DFT results

Task: estimate the WC result for Fe2AlB2 in Cmmm (uniaxially strained by +3.6% along [100]).
Answer: net magnetization 0.50 μ_B/atom
Experiment gives unstrained Fe2AlB2 (orthorhombic Fe2AlB2 type, Cmmm) a saturation moment per atom of 0.5 μB (powder, SQUID magnetometry).

Q: What does N12 give for Cr5Si in Cmmm (at 5 GPa)?
A: The net magnetization is 0.28 μ_B/atom.

Q: What does hybrid DFT (HSE06) give for La4TiAsTe2 in P2/m?
A: The net magnetization is 0.61 μ_B/atom.

Task: estimate the hybrid DFT (HSE06) result for Ca2RuAu3O6 in C2/m.
Answer: net magnetization 0.25 μ_B/atom

Q: What does DFT (PBEsol) give for Cs2NaVI6 in P-3m1 (strained +3% in shear between [1-100] and [0001])?
A: The net magnetization is 0.20 μ_B/atom.

Task: estimate the DFT (LDA) result for Li2MnCl4 in I-42m (+2.4% biaxial strain parallel to (001), zero out-of-plane strain).
Answer: net magnetization 0.71 μ_B/atom

Task: estimate the rVV10 result for CuAl2-type FeGe2 (uniaxially strained by +3% along [100]).
Answer: net magnetization 0.41 μ_B/atom

Task: estimate the PBE+U result for KFe4F13 in I-4.
Answer: net magnetization 0.00 μ_B/atom

Task: estimate the DFT (r2SCAN) result for LaMnGe in Pmmn (parallel spins) (remark: doubtful: it relaxed to a cell whose proportions differ from the given one's by over 8%).
Answer: net magnetization 1.29 μ_B/atom

Task: estimate the DFT (PBEsol) result for LiNdSe2 in R-3m.
Answer: net magnetization 0.75 μ_B/atom

Q: What does DFT (PBEsol) give for UCo2Si2 in Fmmm (+2% biaxial strain in the (001) plane)?
A: The net magnetization is 0.22 μ_B/atom.

Q: What does AM05 give for TiCo4Ge3 in I4/mmm (+2.4% biaxial strain in the (001) plane)?
A: The net magnetization is 0.27 μ_B/atom.

Q: What does DFT (LDA) give for Mn2InAl in P4/mmm (remark: doubtful: the cells may differ in a second way, such as a distortion that only some of them made, so their differences needn't come from the stated change)?
A: The net magnetization is 1.27 μ_B/atom.

Task: estimate the hybrid DFT (HSE06) result for 1T-Li2NiO2 (spiral order, spins rotating in 120° steps).
Answer: net magnetization 0.00 μ_B/atom

Task: estimate the hybrid DFT (HSE06) result for antiperovskite Cr3SnN.
Answer: net magnetization 0.00 μ_B/atom

Task: estimate the hybrid DFT (HSE06) result for Cr2NiAu in P4/mmm (uniaxially strained by +1.2% along [110]).
Answer: net magnetization 0.24 μ_B/atom